Calculations on the (100) facet of BaBi₂O₄ [C2/m] with DFT (r2SCAN) yield a surface energy of 0.1 J m-2.
Calculations on the (112̄0) facet of tricalcium tungstate (Ca₃WO₆) [R3̄] with HSE06, as a correction to r2SCAN+rVV10 (remark: from the mean of two faces 0.8 eV apart; about 0.6 eV less on a face of like energy) yield a HSE06 ionisation potential (IP) of 6.25 eV and an E_vac − EC (HSE06) of 1.34 eV.
With r2SCAN+U, we obtain for Sc₇InCr₈Te₈O₄₈ [P1̄] a mass per unit volume of 5.41 g/cc and an E_hull (compound itself excluded from the hull) of 20 meV/atom.
With DFT (r2SCAN), we obtain for the (041) facet of TbSnGe [Cmcm] a surface energy of 0.8 J m-2.
Calculations on Sc₂CoSi₂ [C2/m] with DFT (PBEsol) yield a formation energy per atom of -0.9 eV/atom.
With r2SCAN+rVV10, we obtain for the (011̄3) facet of HfSeS [P3m1] a surface energy of 0.5 J m-2.
Calculations on hydrogen at an interstitial site in minium (red lead) with r2SCAN, against HSE06's band edges yield an EC − ED of 0.45 eV, a depth of the defect's deepest level from the nearer band edge of 0.45 eV, an acceptor energy level EA measured from the top of the valence band of 1.64 eV and a formation energy of H_i⁺ at the VBM relative to H₂ gas of -1.11 eV.
Calculations on LuZnFeO₄ [R3m] with r2SCAN+U yield a magnetic moment of 0.0 μ_B/atom.
With DFT (r2SCAN), we obtain for Ti₃PN [Cmcm] a formation energy per atom of -1.5 eV/atom.
Calculations on helium at an interstitial site in TaPd₆In [P4/mmm] with DFT (r2SCAN) yield a net spin moment change of the simulation cell after inserting one helium atom of 0.00 Bohr magnetons.
Calculations on η-TiNi3 [P63/mmc] with DFT (r2SCAN) yield a V/N of 11 Å3/atom. As measured, it has a volume of 11.67 Å³/atom (diffraction).
Calculations on Ho₂Pd₂In [P4/mbm] with DFT (r2SCAN) yield a shear elastic modulus of 36 GPa and a Young modulus of 96 GPa.